Compound; Space group; System; Theory; Result; observed
anatase TiO₂; I4₁/amd; -; GFN1-xTB (tight binding); volume 10.2 Å³ per atom; volume = 11.35 Å³/atom (298 K, diffraction)
Au₂ZnMgK₂Se₄; C222; -; PET-OMat-S+D3(BJ) (machine-learned potential); formation energy -0.79 eV per atom; -
MoCs₂OCl₅; I4mm; -; SCAN0; magnetic moment 0.11 μB per atom; -
AlInPSb; P222₁; -; MACE-MPA-0 (machine-learned potential); formation energy -0.23 eV per atom; -
titanium manganese telluride TiMnTe₄; P-3m1; pressurized to 0.5 GPa; MS-B86bl; "density of states within about 0.2 eV of the Fermi level 0.504 states/eV per atom; spin polarisation near the Fermi level 43.36 %; largest spin moment on one atom 3.348 μB"; -
V₂Nb₂GeSi; P4mm; -; DFT (PBEsol); density of states within about 0.2 eV of the Fermi level 0.519 states/eV per atom; -
Sn₂HfS₅Se; Cm; uniaxial strain ε = -1.5% along [001]; GW (G0W0@PBE); calculated smallest direct gap 1.625 eV; -
Ti₂ZrGeO₈; I-4; -; AM05; calculated band gap 2.43 eV; -
cesium zinc chloride Cs₂ZnCl₅; P4/mmm; -; SevenNet-l3i5 (machine-learned potential); formation energy -1.41 eV per atom; -
beryllium magnesium telluride BeMg₃Te₄; Cm; uniaxial strain ε = -1.5% along [010]; PET-OMAD-S (machine-learned potential); volume 30.0 Å³ per atom; -
Ni2Al; Fd-3m; -; DFT (PBEsol); density of states within about 0.2 eV of the Fermi level 1.160 states/eV per atom; -
barium strontium tungsten oxide BaSrW₂O₈; I-4; -; r²SCAN+rVV10; formation energy -2.90 eV per atom; -